Simulation summary

## r-BN (R3m)
GFN1-xTB (tight binding) results
calculated band gap: 4.03 eV
expt.: optical gap = 5.95 eV (3-layer polytype, 8 K, micro-photoluminescence)

## rhombohedral Ba2NI (R-3m)
PBE results
formation energy: -1.09 eV per atom

## hexagonal Eu6ZnIn (P-6m2)
PET-OMat-S (machine-learned potential) results
shear modulus (Hill average): 6.53 GPa
Young's modulus (Hill average): 17.47 GPa
elastic constant C11: 23.67 GPa
elastic constant C12: 14.09 GPa
elastic constant C13: 12.75 GPa
elastic constant C33: 35.88 GPa

## orthorhombic ordered MnSe0.5Te0.5 (C222)
PBEsol results
transverse speed of sound in a polycrystal: 1.414 km/s
elastic Debye temperature: 161.6 K

## MgCdZnS3 (P3m1)
PBE results
lattice constant a: 4.016 Å
lattice constant c: 9.904 Å
density: 3.580 g/cm³
mean distance to the nearest neighbour: 2.430 Å

## orthorhombic Mg2H2SiO5 (Imm2)
PBEsol results
volume: 11.6 Å³ per atom

## zincblende AlAs
SCAN results
formation energy: -0.60 eV per atom
expt.: formation enthalpy = -116.3 kJ/mol (298.15 K)

## tetragonal Mg3FeTe4 (P-4m2)
revPBE results
density of states within about 0.4 eV of the Fermi level: 0.339 states/eV per atom
largest spin moment on one atom: 2.967 μB